Calculated properties

| Formula | Symmetry | System | Method | Calculated direct band gap [eV] | lab value |
|---|---|---|---|---|---|
| GeTiO$_3$ | P4mm, No. 99 | - | DFT (PBEsol) | 2.663 | - |
| WMoS$_4$ | Cc, No. 9 | on the lattice of WMoSe4 | rev-vdW-DF2 | 0.931 | unstrained WMoS4 (alloy, P63/mmc): smallest direct gap = 1.92 eV (80 K, reflectance) |
| beta-SnS | - | +2.4% uniaxial strain along [001] | revPBE | 0.715 | unstrained SnS (orthorhombic alpha, Pnma): smallest direct gap = 1.5 eV |
| 4H-SiC | P63mc | -4.5% biaxial strain in the (0001) plane, other dimensions held | GW (G₀W₀@PBEsol) | 4.139 | unstrained SiC (cubic, F-43m): smallest direct gap = 6.0 eV (300 K) |